DFT results

Ge7Si (P3m1), -1.5% uniaxial strain along [11-20] by DFT (PBEsol) (remark: without LO-TO splitting) -> highest phonon wavenumber at q = 0 (without LO–TO splitting) 391 1/cm
ordered Sn$_{0.5}$Ge$_{0.5}$ (P3m1), -1% (0001) biaxial strain by DFT-LDA -> strain-induced change in total energy 1.769 meV/atom, avg. in-plane stress (+ = tension) -1.055 GPa
CsAs$_4$F$_{13}$ (I$\bar{4}$) by DFT (PBEsol) -> c-axis lattice parameter 6.692 angstrom, calculated density 3.681 g/cc, nearest-neighbor distance averaged over all atoms 1.876 angstrom [experiment: a = 9.568, c = 6.726 Å (200 K, diffraction)]
Ti$_2$TaNbAl$_{12}$ (Pmmm) by r2SCAN meta-GGA -> density of states within about 0.4 eV of the Fermi energy 0.285 states/eV per atom
Ba$_2$ZrPbO$_6$ (I4/m) by MACE-MPA-0 (machine-learned potential) -> formation energy per atom -2.6 eV atom⁻¹
InN by CHGNet 0.3.0 (machine-learned potential) -> V/N 16 Å³ per atom [experiment: volume 15.39 Å³/atom (diffraction)]
ordered Cd$_{0.2}$Zn$_{0.8}$Te (I$\bar{4}$m2), P = 4 GPa by bond-order (force field) -> V/N 27 Å³ per atom
ordered GeS$_{0.5}$Se$_{0.5}$ (P4/mmm) by DFT (PBEsol) -> a-axis length 3.861 angstrom, c-axis lattice parameter 5.455 angstrom, calculated density 5.235 g/cc, nearest-neighbor distance averaged over all atoms 2.727 angstrom
WSSe, sheet by WC (remark: without LO-TO splitting) -> highest phonon wavenumber at q = 0 (without LO–TO splitting) 414 1/cm
GaN, P = 2.5 GPa by GFN1-xTB (tight binding) (remark: without LO-TO splitting) -> highest phonon wavenumber at q = 0 (without LO–TO splitting) 478 1/cm [experiment: GaN (P63mc) at ambient pressure: highest zone-centre phonon 692 cm⁻¹ (300 K, inelastic x-ray scattering)]
Mg2Zn3O5 (Imm2), +2% uniaxial strain along [100], other dimensions held by DFT (PBEsol) -> effective mass of electrons 0.23 m_0
CoF3 (R-3c), +5.4% shear strain between [11-20] and [0001] by DFT (PBE) -> degree of spin polarisation around E$_F$ -56.93 %, maximum atom-resolved spin moment 1.880 Bohr magnetons, strain-induced change in total energy 6.217 meV/atom, tangential stress 3.113 GPa [experiment: unstrained CoF3 (rhombohedral VF3 type, R-3c): ordered moment 4.4 μB (for Co, neutron diffraction)]